Simulation summary

We ran AM05 on cotunnite-type calcium hydride and found that its theoretical direct band gap is 3.54 eV. When half-Heusler lithium zinc nitride is calculated with B3LYP, the theoretical direct band gap is 2.14 eV. Measurements on it find a band gap of 1.98 eV (photoacoustic spectroscopy). We ran HSE06+D3 on Pb2(VO)3(SeO3)5 (space group Pnma) and found that its theoretical direct band gap is 3.90 eV. We ran HISS on LBO (lithium triborate) (geometry: r2SCAN) and found that its theoretical direct band gap is 9.36 eV. In experiments on it, the optical gap is 8.0 eV (single crystal, absorption edge at 155 nm). When Pb<sub>2</sub>NbO<sub>2</sub>(SeO<sub>3</sub>)<sub>2</sub>Cl (space group #4) is calculated with HSE06 hybrid DFT, the theoretical direct band gap is 3.81 eV. We ran G0W0 from r2SCAN, plus r2SCAN's shift by spin-orbit coupling on Ba<sub>5</sub>In<sub>4</sub>Te<sub>4</sub>S<sub>7</sub> (space group #44) (after r2SCAN+rVV10 structural relaxation) and found that its theoretical direct band gap is 2.51 eV. Measurements on it find a band gap of 2.13 eV (optical absorption edge). When Ba<sub>4</sub>B<sub>11</sub>O<sub>20</sub>F (space group #36) (geometry: r2SCAN) is calculated with DD-r2SCANH with spin-orbit coupling, the theoretical direct band gap is 8.80 eV. When chalcopyrite cadmium germanium phosphide (space group #122) (geometry: r2SCAN) is calculated with HLE17, the theoretical direct band gap is 1.08 eV. Experiment gives it a band gap of 1.8 eV (0 K). We ran r2SCAN0 on rhodium(III) oxide (space group #167) (geometry: r2SCAN) and found that its theoretical direct band gap is 3.82 eV. In experiments on Rh2O3 (III, Pbca), the band gap is 1.2 eV. We ran BEEF-vdW on zinc-blende boron phosphide (space group #216) and found that its theoretical direct band gap is 3.46 eV. Experimentally, BP (F-43m) has a smallest direct gap of 4.25 eV (film, photo- and electroreflectance). When clausthalite (lead selenide) (after r2SCAN+rVV10 structural relaxation) is calculated with LC-ωPBE, the theoretical direct band gap is 4.41 eV. Measurements on it find a smallest direct gap of 0.29 eV (rocksalt, 300 K, direct). When YAlO3 (space group Pnma) is calculated with vdW-DF-cx, the theoretical direct band gap is 5.68 eV. When Ga<sub>4</sub>SnS<sub>7</sub> (space group #7) (geometry: r2SCAN) is calculated with r2SCAN0, the theoretical direct band gap is 4.42 eV. When it is measured, the band gap is 3.1 eV. We ran HSE06+D3 on silver pyrovanadate (space group #61) and found that its theoretical direct band gap is 2.78 eV. When GdCOB (space group #8) is calculated with HSEsol, the theoretical direct band gap is 6.12 eV. We ran DD-r2SCANH on NaSmP<sub>2</sub>S<sub>6</sub> (space group #14) (geometry: r2SCAN) (remark: 4f levels left out) and found that its theoretical direct band gap is 4.47 eV. We ran DFT (PBE) on LiCa<sub>3</sub>OsO<sub>6</sub> (space group #167) and found that its theoretical direct band gap is 0.85 eV. We ran PBE0 on CdI2-type magnesium iodide and found that its theoretical direct band gap is 5.50 eV. We ran HSE06+D3 on cubic barium titanate (space group #221) and found that its theoretical direct band gap is 3.36 eV. Experiment gives BaTiO3 (Pm-3m) a band gap of 3.41 eV (thermal gap from high-temperature equilibrium conductivity (above 600 C), conductivity minimum vs PO2). When phenakite (beryllium silicate) is calculated with B3LYP, the theoretical direct band gap is 8.25 eV. In experiments on it, the band gap is 8.5 eV (single crystal, 300 K, estimate from VUV reflection and luminescence excitation spectra). We ran r2SCAN meta-GGA on antifluorite Li2Te (space group Fm-3m) and found that its theoretical direct band gap is 3.83 eV. We ran evGW0 on mixed-valence perovskite CsAuI<sub>3</sub> (after r2SCAN+rVV10 structural relaxation) and found that its theoretical direct band gap is 1.16 eV. In the lab, it shows an optical gap of 1.31 eV (distorted perovskite, optical reflectivity). When sulvanite Cu<sub>3</sub>VS<sub>4</sub> (geometry: r2SCAN) is calculated with HSE06 hybrid DFT, the theoretical direct band gap is 2.38 eV. When wurtzite beryllium oxide (geometry: r2SCAN) is calculated with G0W0 from HSE06, the theoretical direct band gap is 11.55 eV. In experiments on it, the band gap is 10.59 eV (ground-state structure, not zinc-blende).